HSE06 hybrid DFT run on AuCoO₂ (space group P6₃/mmc, no. 194), uniaxial strain ε = -0.75% along [0001] (remark: doubtful: two programs disagree under PBEsol) finished: lattice parameter c = 11.97 Å, minimum first-shell distance around Au = 2.066 Å, longest Au bond length in the first coordination shell = 2.066 Å
r2SCAN meta-GGA run on BaCu₂P₂ (space group I4/mmm, no. 139), +3.6% (100) biaxial strain finished: lattice parameter c = 12.46 Å, density ρ = 5.338 g/cm^3, mean NN distance = 2.551 Å, minimum first-shell distance around Ba = 3.422 Å, longest Ba bond length in the first coordination shell = 3.760 Å, perpendicular strain ε⊥ along the (100) normal = -1.661 %
r2SCAN meta-GGA run on YSc₂InN (space group P4/mmm, no. 123), +1.5% (100) biaxial strain finished: lattice parameter c = 4.820 Å, density ρ = 5.173 g/cm^3, mean NN distance = 2.475 Å, minimum first-shell distance around In = 3.201 Å, longest In bond length in the first coordination shell = 3.324 Å, perpendicular strain ε⊥ along the (100) normal = -0.811 %
HSE06 hybrid DFT run on SrRhO₆Cl (space group P312, no. 149) finished: lattice parameter c = 5.309 Å
DFT (PBEsol) run on Rh₂Ni₃ (space group I4/mmm, no. 139) (remark: doubtful) finished: lattice parameter c = 17.32 Å
r2SCAN meta-GGA run on MnFe₆Ge (space group P6̄m2, no. 187), uniaxial strain ε = +1.2% along [112̄0] finished: lattice parameter c = 4.279 Å, density ρ = 7.873 g/cm^3, mean NN distance = 2.495 Å, minimum first-shell distance around Mn = 2.502 Å, longest Mn bond length in the first coordination shell = 2.947 Å, mean ε_trans = -2.562 %
DFT (PBEsol) run on NaFe₂Sb₂ (space group I4/mmm, no. 139), uniaxial strain ε = +1.6% along [100] finished: lattice parameter c = 17.01 Å, density ρ = 6.121 g/cm^3, mean NN distance = 2.697 Å, minimum first-shell distance around Fe = 2.457 Å, longest Fe bond length in the first coordination shell = 2.604 Å, mean ε_trans = -0.743 %
r2SCAN+D3(BJ) run on C₄H₅N₃S (space group P1̄, no. 2) (remark: doubtful) finished: lattice parameter c = 6.714 Å; vs expt.: a = 6.456, b = 6.558, c = 6.791 Å (single crystal, 113 K, single-crystal X-ray diffraction, on the paper's own axes)
r2SCAN meta-GGA run on V₂Ru₄ZnSi (space group P4/nmm, no. 129), +1.5% (100) biaxial strain finished: lattice parameter c = 12.10 Å, density ρ = 9.366 g/cm^3, mean NN distance = 2.522 Å, minimum first-shell distance around Zn = 2.591 Å, longest Zn bond length in the first coordination shell = 2.993 Å, perpendicular strain ε⊥ along the (100) normal = -1.208 %
r2SCAN meta-GGA run on HfTi4MoSi4 (space group P4/m), +2.4% uniaxial strain along [110] finished: lattice parameter c = 3.385 Å, density ρ = 6.190 g/cm^3, mean NN distance = 2.517 Å, minimum first-shell distance around Ti = 2.550 Å, longest Ti bond length in the first coordination shell = 2.712 Å, mean ε_trans = -0.654 %
r2SCAN+D3(BJ) run on C₄H₃F₂N (space group Pbca, no. 61), at a pressure of 2 GPa (remark: doubtful) finished: lattice parameter c = 12.53 Å, minimum first-shell distance around F = 1.339 Å, longest F bond length in the first coordination shell = 1.345 Å, relative volume change = -9.990 %; vs expt.: C4H3F2N (Pbca): a = 5.551, b = 11.017, c = 13.597 Å (120 K, diffraction, on the paper's own axes)
HSE06 hybrid DFT run on ilmenite-type MgSiO₃, +3% (112̄0) biaxial strain finished: lattice parameter c = 13.96 Å, density ρ = 3.656 g/cm^3, mean NN distance = 1.821 Å, minimum first-shell distance around Si = 1.757 Å, longest Si bond length in the first coordination shell = 1.848 Å, perpendicular strain ε⊥ along the (112̄0) normal = -1.501 %; vs expt.: unstrained MgSiO3 (akimotoite (ilmenite type), R-3): a = 4.736, c = 13.55 Å (298 K); unstrained MgSiO3 (akimotoite, R-3): density 3.8 g/cm³